AM05 gives B₃N₂P (I4̄m2, #119) (+2% biaxial strain in the (100) plane) an E(ε) − E(0) of 12.51 meV atom⁻¹ and an avg. in-plane stress (+ = tension) of 13.08 GPa.
DFT (PBEsol) gives 2H-LiNbS₂ (P6₃/mmc, #194) (-1% uniaxial strain along [0001]) a theoretical E_gap of 0.65 eV.
DFT (PBE) gives zinc-blende ZnSe a V/N of 23.5 Å^3/atom. Measurements on ZnSe (F-43m) find a volume of 22.55 Å³/atom (diffraction).
DFT (r2SCAN) predicts that β-LiAl (Fd3̄m, #227) (+2% biaxial strain in the (001) plane, other dimensions held) has an electronic DOS in a window of about ±0.2 eV centered on the Fermi energy of 0.137 states/eV per atom, a direction-averaged ω_p of 2.547 eV, an ω_p (basal plane) of 2.687 eV, a Drude ħω_p (c-axis component) of 2.242 eV, a product of resistivity and electron mean free path, averaged over directions of 45.10 10⁻¹⁶ Ω m² and a basal-plane ρλ of 41.17 10⁻¹⁶ Ω m².
DFT (PBEsol) gives fluorite-type PtGa₂ (Fm3̄m, #225) a bulk resistivity at room temperature of 11.1 μΩ·cm. Experiment gives it a resistivity of 19.05 μΩ cm (single crystal, 293 K, four-probe).
DFT (PBEsol) gives LiGa (Fd-3m) (-3% biaxial strain in the (001) plane) (remark: doubtful) a nearest-neighbor distance averaged over all atoms of 2.641 Å, a shortest Ga–neighbor distance in the first coordination shell of 2.641 Å and a maximum first-shell bond length around gallium of 2.641 Å.
GLLB-SC predicts that ZrSiC₂ (R3m, #160) has a hole effective mass (harmonic mean over directions) of 1.022 m_e.
PBEsol on HSE06 bands with spin–orbit coupling predicts that ordered Si₀.₅Ge₀.₅O₂ (Cmmm, #65) has a mean mobility of electrons over crystal directions at room temperature of 325.9 cm²/Vs.
DFT (LDA) gives rock-salt CaO (+0.8% uniaxial strain along [111]) a theoretical E_gap of 3.46 eV. In experiments on unstrained CaO (Fm-3m), the band gap is 7.0 eV.
PW91 gives TiMoN (R3m, #160) a theoretical E_gap of 0.00 eV.
PET-MAD-S 1.6 (machine-learned potential) predicts that NbRuPtCu (P4mm, #99) has a C44 of 78.22 GPa and a Poisson's ratio (Voigt–Reuss–Hill average) of 0.398.
DFT (r2SCAN) gives gamma-MoC (P6̄m2, #187) a V/N of 10.3 Å^3/atom.
GFN1-xTB (tight binding) gives InAlP2 (P3m1) (+1.6% biaxial strain in the (0001) plane) a V/N of 24.4 Å^3/atom.
DFT (PBEsol) gives NbWAl₆ (Cmmm, #65) a V/N of 15.2 Å^3/atom.
PET-OMAD-S (machine-learned potential) predicts that Pb (Fm3̄m, #225) has a V/N of 30.1 Å^3/atom. Experimentally, it has a volume of 30.33 Å³/atom (diffraction).
PET-OMat-S (machine-learned potential) predicts that RuCoSi2 (P4/mmm) has a V/N of 11.8 Å^3/atom.
DFT (PBEsol) predicts that ZrNb₂B₆ (R3̄m, #166) has a theoretical density of 6.713 g cm⁻³, a nearest-neighbor distance averaged over all atoms of 2.010 Å, a lattice constant a of 5.395 Å, a cell parameter along the c axis of 10.06 Å, an average bond length from Zr to its 12 closest atoms of 2.463 Å and an average bond length from Nb to its 12 closest atoms of 2.458 Å.
PBEsol on HSE06 bands with spin–orbit coupling predicts that ordered Sn₀.₅Si₀.₅O₂ (Cmmm, #65) has a mean mobility of electrons over crystal directions at room temperature of 311.4 cm²/Vs.
DFT (PBE) predicts that ordered Ge₀.₂₅Si₀.₇₅ (P4̄m2, #115) has a theoretical E_gap of 0.37 eV.
PET-OMat-S (machine-learned potential) gives CaMg2Sb2 (P-3m1) (-1.5% biaxial strain in the (0001) plane) an E(ε) − E(0) of 3.786 meV atom⁻¹ and an avg. in-plane stress (+ = tension) of -1.428 GPa.
optB88-vdW gives ordered In₀.₅Ga₀.₅As₀.₅Sb₀.₅ (P4mm, #99) an electronic DOS in a window of about ±0.2 eV centered on the Fermi energy of 0.386 states/eV per atom and a ⟨v_F⟩ of 7.562 10⁵ m/s.
PET-OMat-S (machine-learned potential) gives CaCN2 (R-3m) a V/N of 14.9 Å^3/atom. Experimentally, it has a volume of 14.54 Å³/atom (diffraction).
Tersoff (force field) gives zinc-blende GaAs (F-43m) (+4.5% biaxial strain in the (001) plane) a V/N of 23.7 Å^3/atom. Experimentally, unstrained GaAs (F-43m) has a volume of 22.59 Å³/atom (diffraction).
DFT (PBEsol) predicts that lithium niobite (LiNbO₂) (-0.75% biaxial strain in the (0001) plane) has a theoretical lowest direct bandgap of 1.718 eV.